Calculated properties

Task: estimate the DFT (PBEsol) result for ZrHfY₂O₇ in Cm.
Answer: heat of formation -3.51 eV atom⁻¹

Task: estimate the PET-OMat-S (machine-learned potential) result for rock-salt TiN.
Answer: atomic volume 9.6 Å^3/atom
Measurements on TiN (Fm-3m) find a volume of 9.49 Å³/atom (diffraction).

Task: estimate the r2SCAN meta-GGA result for Zr2WSiO8 in R3m.
Answer: atomic volume 26.0 Å^3/atom

Q: What does DFT (PBEsol) give for NbTiO₄ in Cmmm (on the lattice of TiVO4)?
A: The DOS within ~0.2 eV of E_F is 0.504 states/eV per atom.